| Crystal | Symmetry | System | Method | Result | measured |
|---|---|---|---|---|---|
| open-framework Si (Si24) | - | - | PET-OMat-S (machine-learned potential) | volume 22.0 Å³ per atom | Si (Fd-3m): volume = 20.02 Å³/atom (diffraction) |
| hexagonal N<sub>2</sub>WZr | P-6m2 | under uniaxial strain of +3% in the [0001] direction | DFT-PBE | density of states within about 0.2 eV of the Fermi level 0.142 states/eV per atom; energy relative to the unstrained cell 11.44 meV/atom; uniaxial stress, positive in tension 11.51 GPa | - |